First-principles data

[GGA-PBEsol] LaCeH4 (R-3m, No. 166): magnetic moment = 0.14 μ_B/atom
[GGA-PBEsol] rodolicoite (FePO4) (remark: not the ground state): magnetic moment = 0.83 μ_B/atom
[DFT-LDA] Heusler MnCo2Ti (Fm-3m, No. 225), under +3.6% shear between [110] and [001]: magnetic moment = 1.22 μ_B/atom
[MS2] Fe2Ba3O6 (I4/mmm, No. 139): magnetic moment = 0.20 μ_B/atom
[DFT-LDA] antiperovskite RhFe3N, biaxial ε_∥ = -1%, (001) plane: magnetic moment = 1.57 μ_B/atom [lab value: unstrained RhFe3N (Pm-3m): net moment 1.66 μB/atom (from the saturation magnetisation)]
[GGA-PBE] Cd5Co5Sr2 (P-6m2, No. 187), with the lattice vectors of Sr2Pt5Cd5: magnetic moment = 0.62 μ_B/atom
[vdW-DF-cx] cubic CoO (Fm-3m, No. 225) (remark: not the ground state): magnetic moment = 1.28 μ_B/atom
[MS2] RhCo (P-6m2), +1% biaxial strain in the (0001) plane: magnetic moment = 1.29 μ_B/atom